First-principles data

cubic Li-Ir-In compound LiIrIn₂ (Fm3̄m) / GGA-PBEsol / volume 16.7 Å³/atom; vs measured: volume = 16.88 Å³/atom (diffraction)
monoclinic ordered Ge₁.₅SnSi₀.₅N₄ (Pm), +3% uniaxial deformation along [100] / GGA-PBEsol / calculated bandgap energy 1.28 eV